## Al₉Fe₂Mg (space group P6/mmm, No. 191)
r2SCAN results
Fe 3d orbital occupancy per atom: 7.2
occupied Fe 3d band center relative to the Fermi level: -1.75 eV
Al 3p orbital occupancy per atom: 2.2
occupied Al 3p band center relative to the Fermi level: -3.80 eV

## F₈MnNa₂Ti (space group Cmmm, No. 65)
r2SCAN+U shifted to the HSE06 gap results
long-wavelength index of refraction: 1.51
high-frequency dielectric constant: 2.27
refractive index at 589 nm: 1.55
birefringence in the long-wavelength limit: 0.112
optical anisotropy Δn (589 nm): 0.189
Abbe number: 8.7

## Ge₂Mn₃Sr (space group P6₃/mmc, No. 194)
r2SCAN results
Ge local moment: -0.10 μB

## Ba₃BiP (space group P2₁/c, No. 14)
r2SCAN+rVV10 results
mean Bader atomic volume of barium: 32.3 Å^3
mean Bader atomic volume of bismuth: 60.7 Å^3
mean Bader atomic volume of phosphorus: 43.9 Å^3

## ordered Zr₀.₅Ti₀.₅N (space group R3̄m, No. 166)
r2SCAN results
zirconium electric field gradient (Vzz): -1.07 ×10²¹ V/m²
EFG asymmetry parameter η at the Zr site: 0.00
absolute value of the nuclear quadrupole coupling constant of zirconium: 4.55 MHz
position of the highest-frequency peak in the zirconium NQR spectrum: 1.36 MHz
titanium electric field gradient (Vzz): 0.05 ×10²¹ V/m²
EFG asymmetry parameter η at the Ti site: 0.00

## Cu₅La₂Ni₄ (space group Fmmm, No. 69)
r2SCAN results
avg. Bader charge (La): 1.44 e
avg. Bader charge (Ni): -0.39 e
avg. Bader charge (Cu): -0.26 e

## Ga₄Pd₆Y (space group P6̄m2, No. 187)
r2SCAN results
Y 4d orbital occupancy per atom: 1.8
occupied Y 4d band center relative to the Fermi level: -2.66 eV
Pd 4d orbital occupancy per atom: 9.3
occupied Pd 4d band center relative to the Fermi level: -3.38 eV
Ga 4s orbital occupancy per atom: 1.2
occupied Ga 4s band center relative to the Fermi level: -6.92 eV

## AlCuLa₆ (space group I4/mmm, No. 139)
r2SCAN results
DOS(EF): 1.01 per eV per atom

## RbPaWO6 (space group Imma)
r2SCAN results
hole effective mass along the b axis: 4.3 m0
m*h,∥c: 4.3 m0
hole mass along the a-axis: 6.4 m0

## CrF₈Na₂Tl (space group Cmmm, No. 65)
r2SCAN+U results
hole mass along the a-axis: 23 m0
hole effective mass along the b axis: 36 m0

## InO₈RbW₂ (space group P3̄m1, No. 164)
HSE06 results
calculated Eg^dir: 6.35 eV
calculated band gap in the presence of spin-orbit coupling: 6.30 eV
calculated SOC-corrected minimum direct gap: 6.33 eV

## C₁₀H₁₁BrClNO₃ (space group P2₁, No. 4)
r2SCAN+rVV10 results
minimum C–Br interatomic distance: 1.90 Å

## Cl₆InLaTl₂ (space group P2₁/c, No. 14)
r2SCAN+rVV10 results
thallium electric field gradient (Vzz): 4.09 ×10²¹ V/m²
EFG asymmetry parameter η at the Tl site: 0.73
lanthanum electric field gradient (Vzz): -1.93 ×10²¹ V/m²
EFG asymmetry parameter η at the La site: 0.31
absolute value of the nuclear quadrupole coupling constant of lanthanum: 9.63 MHz
position of the highest-frequency peak in the lanthanum NQR spectrum: 2.04 MHz

## Ga₃Ni₂RhZr₃ (space group P6̄2m, No. 189)
r2SCAN results
Zr 4d orbital occupancy per atom: 3.0
occupied Zr 4d band center relative to the Fermi level: -2.36 eV
Ni 3d orbital occupancy per atom: 8.8
occupied Ni 3d band center relative to the Fermi level: -2.31 eV
Rh 4d orbital occupancy per atom: 8.3
occupied Rh 4d band center relative to the Fermi level: -2.81 eV

## At₆Cs₂KSc (space group Fm3̄m, No. 225)
r2SCAN+SOC results
spin splitting of the valence band: 0.00 meV
valence-band spin-splitting coefficient α: 0.00 eV Å
conduction band spin-splitting energy: 0.00 meV
conduction-band spin-splitting constant α: 0.00 eV Å

## CuS₂Sb (space group C2/c, No. 15)
r2SCAN results
modulus of rigidity: 17.6 GPa
modulus of elasticity in tension: 44.5 GPa
ν: 0.26
volumetric mass density: 4.81 g cm⁻³
bulk modulus: 27.9 GPa
universal anisotropy index A^U: 2.3
measured: CuS2Sb (Pnma): bulk modulus 49 GPa (single crystal, synchrotron single-crystal XRD in neon); CuS2Sb (orthorhombic, Pnma): density 4.98 g/cm³